First-principles data

r2SCAN meta-GGA gives AgK3Rb2O2Te in #25 ((100) biaxial strain, ε = +2%) a V/N of 33 Å³ per atom.

CHGNet 0.3.0 (machine-learned potential) gives Si3C in #156 (at p = 5 GPa) (remark: doubtful: it relaxed to a cell whose proportions differ from the given one's by over 8%) a V/N of 13 Å³ per atom.

r²SCAN+SOC gives Zn5Au in #189 a V/N of 14 Å³ per atom.

DFT-LDA gives ordered In0.6Al0.4P0.6As0.4 in #44 a V/N of 24 Å³ per atom.

HSE06 hybrid DFT gives Sr6Te2S3Se in #5 a V/N of 31 Å³ per atom.

HSE03+SOC gives InWTi2 in #123 a V/N of 17 Å³ per atom.

HSE06 hybrid DFT gives rhombohedral aluminum carbide a V/N of 11 Å³ per atom. Experimentally, it has a volume of 11.42 Å³/atom (diffraction).

TM predicts that Sr3OSe2 in #164 has a V/N of 25 Å³ per atom.